Experiment gives AgBa (Pnma) a volume of 35.86 Å³/atom (diffraction).
Task: estimate the DFT-r2SCAN result for AgBa (Cmcm, No. 63).
Answer: V/N 36.4 Å3/atom

Task: estimate the r²SCAN+rVV10 result for Mg4Co6PdAs6 (Im-3m).
Answer: calculated band-gap energy 0.00 eV

Task: estimate the r²SCAN+U result for FeLaCaO₄ (P4/nmm, No. 129).
Answer: V/N 13.1 Å3/atom

Q: What does r²SCAN+DMFT at 600 K with a fixed double counting, paramagnetic give for PdMnNb₆ (Pm3̄, No. 200) (double counting: fixed, bands: r2scan, kelvin: 600)?
A: The band gap of the paramagnetic state from DMFT is 0.0 eV, the mass enhancement m*/m from DFT+DMFT is 1.20, the linear specific-heat coefficient γ (DMFT, per f.u.) is 29.0 mJ/(mol K²), the max. long-lived local moment mz (DMFT, PM phase) is 0.90 μ_B and the largest equal-time local moment ⟨m_z²⟩^(1/2) from dynamical mean-field theory (DMFT) is 2.33 μ_B.

Task: estimate the DFT-r2SCAN result for Y4B3 (P-31m) (remark: the magnetic order is undecided).
Answer: net magnetization 0.03 μB/atom

Q: What does PBEsol+DMFT at 600 K with a fixed double counting, paramagnetic give for Hf2Ti3Co2Pd13 (P4/mmm) (double counting: fixed, bands: pbesol, kelvin: 600)?
A: The band gap of the paramagnetic state from DMFT is 0.0 eV, the mass enhancement m*/m from DFT+DMFT is 2.05, the linear specific-heat coefficient γ (DMFT, per f.u.) is 52.8 mJ/(mol K²), the max. long-lived local moment mz (DMFT, PM phase) is 0.73 μ_B and the largest equal-time local moment ⟨m_z²⟩^(1/2) from dynamical mean-field theory (DMFT) is 1.62 μ_B.

Task: estimate the DFT-r2SCAN result for the (202̄1) surface plane of Co₃Mn (P6₃/mmc, No. 194).
Answer: surface energy γ 1.01 J/m^2

In the lab, RbF (rock salt, Fm-3m) shows a band gap of 10.3 eV (mostly low-temperature values).
Task: estimate the DFT-HSE06 result for RbF (Cmcm).
Answer: calculated band-gap energy 7.87 eV

Task: estimate the r²SCAN+rVV10 result for MoNbGaO₇ (Pc, No. 7).
Answer: net magnetization 0.00 μB/atom

Q: What does r²SCAN+U give for MnNi₃O₆ (R3, No. 146)?
A: The volumetric mass density is 5.85 g/cc and the energy above the convex hull of competing phases is 26 meV atom⁻¹.

Task: estimate the DFT-HSE06 result for Ba₂Fe₃O₈ (I4̄2m, No. 121).
Answer: maximum magnetic moment on an individual atom 3.72 μ_B, magnetisation μ0M 0.00 T and energy advantage of parallel spin alignment over the best alternative arrangement -324 meV per magnetic atom

Task: estimate the a test of r²SCAN+U's magnetic order (no splitting calculated) result for manganese(II) molybdate (P4̄2₁m, No. 113) (remark: not an altermagnet).
Answer: average altermagnetic spin splitting (HSE06) 0.000 eV

Q: What does DFT-r2SCAN give for Ru₂MnTi (Fm3̄m, No. 225)?
A: The bulk modulus is 213 GPa.

Q: What does DFT-r2SCAN give for NiVY (P4/nmm, No. 129)?
A: The shear elastic modulus is 32 GPa and the Young modulus is 85 GPa.

Q: What does DFT-PBEsol give for Fe7Al8 (P4/mmm)?
A: The calculated band-gap energy is 0.00 eV.

Q: What does diffusion Monte Carlo on cohesion (with LDA's fixed nodes, against r²SCAN+rVV10) give for Be₂Mg₂ON₂ (R3̄m, No. 166)?
A: The DMC correction to the cohesive energy is -0.25 eV atom⁻¹.

Q: What does r²SCAN+rVV10 give for SnPbTe₂ (R3̄m, No. 166)?
A: The shear elastic modulus is 30 GPa and the Young modulus is 73 GPa.

Task: estimate the DFT-PBEsol result for MoCrGe4 (F222).
Answer: shear elastic modulus 71 GPa and Young modulus 186 GPa

Q: What does RPBE give for WBaRa₂O₆ (Fm3̄m, No. 225) (compare: elements)?
A: The V_RPBE is 18.63 Å3/atom and the RPBE formation energy is -2.409 eV atom⁻¹.

Q: What does DFT-r2SCAN give for IrAlO₃ (Pc, No. 7)?
A: The V/N is 9.9 Å3/atom.

Q: What does r²SCAN+U give for Mg10Mn2V3O15 (Cm)?
A: The bulk modulus is 168 GPa.

Q: What does r²SCAN+U give for CdCu₂O₄ (Fd3̄m, No. 227)?
A: The maximum magnetic moment on an individual atom is 0.99 μ_B, the magnetisation μ0M is 0.59 T and the energy advantage of parallel spin alignment over the best alternative arrangement is 13 meV per magnetic atom.

Task: estimate the DFT-r2SCAN result for BaBe12Zn (Fm-3c).
Answer: V/N 11.2 Å3/atom

Task: estimate the r²SCAN+rVV10 result for Cu₃YSb₃ (P4/nmm, No. 129).
Answer: net magnetization 0.00 μB/atom